Calculated properties

Within DFT (PBEsol), a (11-20) thin film of gold tin arsenide AuSnAs (about 8 Å thick (on the ordered crystal's own axes), with Ag for the outermost Au) is found to have a theoretical band gap of 0.00 eV.
Within HSE12s, the (11-20) surface of SrZrPI (space group R3m) (8.1 Å film) is found to have a theoretical band gap of 0.21 eV.
As measured, PtTe2 (1T monolayer, P-3m1) has a band gap of 0.51 eV (monolayer, film, scanning tunneling spectroscopy). Within LDA (VWN), an atomically thin sheet of platinum ditelluride (space group P63mc) (4 layers) is found to have a theoretical band gap of 0.00 eV.
Within HSE06 hybrid DFT, the (100) surface of Ti-Pd-Au compound TiPd2Au4 (space group C2/m) (4.5 Å film) is found to have a theoretical band gap of 0.00 eV.
Within r2SCAN+SOC, the (10-10) surface of Mg-Ir-Pd-In compound Mg3Ir2PdIn3 (space group P-62m) (19.9 Å film) is found to have a theoretical band gap of 0.00 eV.
Within HSE06 hybrid DFT, Ge3Ni6SiTi (space group P-6m2) is found to have a theoretical band gap of 0.00 eV.
Within DFT-LDA, Cu4NiAgAl6 (space group I4/mmm) is found to have a theoretical band gap of 0.00 eV.
The (100) surface of Pt-Au-Ag compound PtAu4Ag4 (space group I4/mmm) (8.5 Å film) was studied in SOGGA, where its theoretical band gap equals 0.00 eV.
Within HSEsol, the (001) surface of potassium palladium telluride K2Pd3Te4 (space group Fmmm) (6.7 Å film) is found to have a theoretical band gap of 1.21 eV.
Ba2IP(11-20) surface (space group R-3m) (4.7 Å film) was studied in HSE06 hybrid DFT, where its theoretical band gap equals 2.00 eV.
Within r2SCAN meta-GGA, the (010) surface of B3NPAs (space group Cm) (5.9 Å film) is found to have a theoretical band gap of 1.68 eV.
The (11-20) surface of Ga3Al2PSb4 (space group R3m) (4.2 Å film) was studied in HSE06 hybrid DFT, where its theoretical band gap equals 1.95 eV.
Within HSE06 hybrid DFT, the Mn-Fe-Ni-Pd compound Mn2Fe2NiPd2 (space group I4mm) is found to have a theoretical band gap of 0.00 eV.
Within HSE06 hybrid DFT, the (110) surface of NiAu4Ag (space group P4/mmm) (8.1 Å film) is found to have a theoretical band gap of 0.00 eV.
the calcium palladium antimonide CaPd2Sb (space group Pnma) was studied in r2SCAN+SOC, where its theoretical band gap equals 0.00 eV.
the scandium titanium nitride ScTiN (space group Pnma) was studied in HSE06 hybrid DFT, where its theoretical band gap equals 0.00 eV.